Simulation summary

We ran optPBE-vdW on Ti2VGe2Si4 [C222] and found that its density of states within about 0.2 eV of the Fermi level is 0.378 states/eV per atom.
When WZrS2Se2 [P3m1, trigonal] ((0001) in-plane biaxial strain of +1.6%) is calculated with r2SCAN+rVV10, the density of states within about 0.2 eV of the Fermi level is 0.313 states/eV per atom, the energy relative to the unstrained cell is 7.396 meV/atom and the mean in-plane stress, positive in tension is 3.341 GPa.
When L10 VPt ((001) in-plane biaxial strain of +2%) is calculated with HSE06 hybrid DFT, the density of states within about 0.2 eV of the Fermi level is 0.451 states/eV per atom, the mean Fermi velocity is 6.532 10⁵ m/s, the energy relative to the unstrained cell is 17.35 meV/atom and the mean in-plane stress, positive in tension is 9.957 GPa.
When Mg3Hf2Ru [P4/mmm] is calculated with optB88-vdW, the density of states within about 0.2 eV of the Fermi level is 0.886 states/eV per atom.
We ran rVV10 on TaNb3Se2 [P4mm, tetragonal] ((001) in-plane biaxial strain of +1.5%) and found that its density of states within about 0.2 eV of the Fermi level is 0.637 states/eV per atom, its energy relative to the unstrained cell is 8.072 meV/atom and its mean in-plane stress, positive in tension is 4.381 GPa.
When Mo6RuAl [Pm-3] is calculated with HSE12s (remark: doubtful: the average over energy may be far from the value at the Fermi level itself, and can even change the other way), the density of states within about 0.2 eV of the Fermi level is 0.974 states/eV per atom.
When BaPd5 [P6/mmm, hexagonal] is calculated with DFT-LDA, the density of states within about 0.2 eV of the Fermi level is 0.905 states/eV per atom.
When LaYCu2 [Amm2, orthorhombic] is calculated with DFT (PBEsol), the density of states within about 0.2 eV of the Fermi level is 0.957 states/eV per atom, the mean Fermi velocity is 2.515 10⁵ m/s, the shear modulus (Hill average) is 16.13 GPa, the Young's modulus (Hill average) is 44.55 GPa, the Drude plasma energy (mean over directions) is 3.087 eV and the resistivity times mean free path, ρλ (mean over directions) is 17.82 10⁻¹⁶ Ω m².
When CaAl2La [Fm-3m, cubic] is calculated with DFT (PBEsol), the density of states within about 0.2 eV of the Fermi level is 0.735 states/eV per atom, the mean Fermi velocity is 4.592 10⁵ m/s, the shear modulus (Hill average) is 32.15 GPa, the Young's modulus (Hill average) is 78.76 GPa, the elastic constant C11 is 67.10 GPa and the elastic constant C12 is 37.99 GPa.
When ZrSn2Se4Te2 [P3m1] (+1.5% biaxial strain in the (0001) plane, other dimensions held) is calculated with r2SCAN+D3(BJ), the density of states within about 0.2 eV of the Fermi level is 0.101 states/eV per atom, the energy relative to the unstrained cell is 4.106 meV/atom and the mean in-plane stress, positive in tension is 1.562 GPa.
We ran HSE06 hybrid DFT on Er2BiTe [R-3m, rhombohedral] (constrained to the Y2BiTe lattice) and found that its density of states within about 0.2 eV of the Fermi level is 0.412 states/eV per atom, its spin polarisation near the Fermi level is -11.75 % and its largest spin moment on one atom is 3.015 μB.
When Co4HfNbSi4 [Cmmm] is calculated with HSE06 hybrid DFT, the density of states within about 0.2 eV of the Fermi level is 0.303 states/eV per atom.
When ScCo2Sn [Fm-3m] (-1.5% biaxial strain in the (001) plane) is calculated with DFT-LDA, the density of states within about 0.2 eV of the Fermi level is 0.514 states/eV per atom, the mean Fermi velocity is 3.322 10⁵ m/s, the spin polarisation near the Fermi level is 45.86 % and the largest spin moment on one atom is 0.572 μB. Measurements on unstrained ScCo2Sn (Fm-3m) find an ordered moment of 0.55 μB (for Co, magnetization at 5 K).
We ran r2SCAN+SOC on Mo2GaC [P6_3/mmc, hexagonal] (constrained to the Hf2GaC lattice) and found that its density of states within about 0.2 eV of the Fermi level is 0.774 states/eV per atom.
When Mo2Ru3Ni [P3m1, trigonal] (+1.5% shear deformation between [11-20] and [1-100]) is calculated with HSE06 hybrid DFT, the density of states within about 0.2 eV of the Fermi level is 0.775 states/eV per atom, the energy relative to the unstrained cell is 0.847 meV/atom and the shear stress is 1.395 GPa.
We ran SCAN on B2 CoFe and found that its density of states within about 0.2 eV of the Fermi level is 0.398 states/eV per atom, its mean Fermi velocity is 5.994 10⁵ m/s, its spin polarisation near the Fermi level is -34.36 % and its largest spin moment on one atom is 2.999 μB. As measured, CoFe (Pm-3m) has an ordered moment of 2.9 μB (for Fe, ordered alloy, neutron diffraction and magnetometer).
When MoNiCu2 [P4mm, tetragonal] is calculated with r2SCAN meta-GGA, the density of states within about 0.2 eV of the Fermi level is 0.663 states/eV per atom and the mean Fermi velocity is 3.725 10⁵ m/s.
We ran HSE06 hybrid DFT on Lu2SnSe [R-3m] (on the lattice of La2SnSe) and found that its density of states within about 0.2 eV of the Fermi level is 0.116 states/eV per atom.
When NbCo4Al [F-43m] is calculated with DFT-LDA, the density of states within about 0.2 eV of the Fermi level is 1.169 states/eV per atom.
We ran DFT (PBEsol) on PtNi2Si4 [R-3m] (at 9 GPa) and found that its density of states within about 0.2 eV of the Fermi level is 0.259 states/eV per atom.
We ran DFT-LDA on RhPtGe [F-43m, cubic] and found that its density of states within about 0.2 eV of the Fermi level is 0.356 states/eV per atom and its mean Fermi velocity is 8.146 10⁵ m/s.
We ran MS-PBEl on Mg3Ag2Zn [Cmmm, orthorhombic] and found that its density of states within about 0.2 eV of the Fermi level is 0.271 states/eV per atom.
When SrMgSi3 [I-4m2, tetragonal] (constrained to the SrMgAl3 lattice) is calculated with r2SCAN meta-GGA, the density of states within about 0.2 eV of the Fermi level is 0.262 states/eV per atom, the Drude plasma energy (mean over directions) is 3.949 eV, the Drude plasma energy (in the basal plane) is 4.064 eV, the Drude plasma energy (along c) is 3.707 eV, the resistivity times mean free path, ρλ (mean over directions) is 24.81 10⁻¹⁶ Ω m² and the resistivity times mean free path, ρλ (in the basal plane) is 23.50 10⁻¹⁶ Ω m².
When La4Hg3Ga [R-3m, rhombohedral] is calculated with r2SCAN meta-GGA, the density of states within about 0.2 eV of the Fermi level is 1.302 states/eV per atom.